Simulation summary

[optPBE-vdW] ordered Hg0.5Zn0.5Se0.5Te0.5 (1 1 0) in Pmn2_1, no. 31, 7.7 Å film (remark: doubtful: it includes the strain energy of another functional's geometry): surface energy = 0.39 J/m2
[PET-OMAD-S (machine-learned potential)] Ta3Zn2N in P4_132, no. 213: formation energy from the elements = -0.56 eV per atom
[LDA] Tl2ZrSe3 in P21/m, (010) surface, 8.0 Å film (remark: doubtful: it includes the strain energy of another functional's geometry): surface energy = 0.44 J/m2
[PBEsol] palladium monotelluride (11-20) in R3m, no. 160, 22.1 Å film: theoretical bandgap = 0.00 eV [experiment: bulk PdTe (P63/mmc): band gap 0 eV (a metal, no gap)]
[PBEsol] Zn4Ge4TeSe3 in P3m1: formation energy from the elements = -0.02 eV per atom
[LDA] TaWMo2C4 in P3m1, no. 156, C-site P (next to 3 Ta and 3 W), 1 in 16 (remark: doubtful: it includes the strain energy of another functional's geometry): substitution energy E_sub = 0.50 eV
[PET-MAD-S 1.6+D3(BJ) (machine-learned potential)] Na4Al3GaP4H4 in Cm: cell volume per atom = 16.8 Å³ per atom
[HSE06] TiIr2 in C2/m, no. 12, Ir-site Pt (next to 7 Ir and 5 Ti), 1 in 24: near-Fermi-level density of states (DOS, window half-width ≈ 0.4 eV) = 0.358 states/eV per atom
[HSE06] MoCoGe in Pnma, (001) surface, 10.4 Å film: theoretical bandgap = 0.00 eV
[HISS] RbNaPb2As2 in P3m1, (11-20) surface, 8.5 Å film: theoretical bandgap = 0.73 eV
[PBEsol] chalcopyrite cadmium silicon diarsenide: lattice constant a = 5.890 Å, lattice parameter c = 10.96 Å [experiment: a = 5.884, c = 10.882 Å (chalcopyrite, 298 K)]
[PBEsol] Ga2I3 in P2_1/c, no. 14: cell volume per atom = 36.3 Å³ per atom [experiment: volume 37.40 Å³/atom (diffraction)]
[SevenNet-0 (machine-learned potential)] La3AuS6 in P-1, no. 2: frequency of the lowest Γ-point optical mode (negative values denote imaginary frequencies) = 37.14 cm⁻¹
[HSEsol] scheelite-type BaMoO4 in I41/a, Ge substituting for O, 1 in 16: theoretical max. energy gap near EF = 2.179 eV, theoretical E_gap (HOMO-LUMO) = 1.700 eV [experiment: undoped BaMoO4 (scheelite, I41/a): optical gap 4.47 eV (powder, ball-milled 30 min at 850 rpm, crystallite size 27 nm, UV-Vis absorption)]
[PBEsol+D3] Li2AuSn2 in I4_1/amd, no. 141: theoretical bandgap = 0.00 eV
[PET-OMAD-S (machine-learned potential)] CaHfV2O8 (1 0 0) in I-4m2, no. 119, 7.0 Å film: surface energy = 0.44 J/m2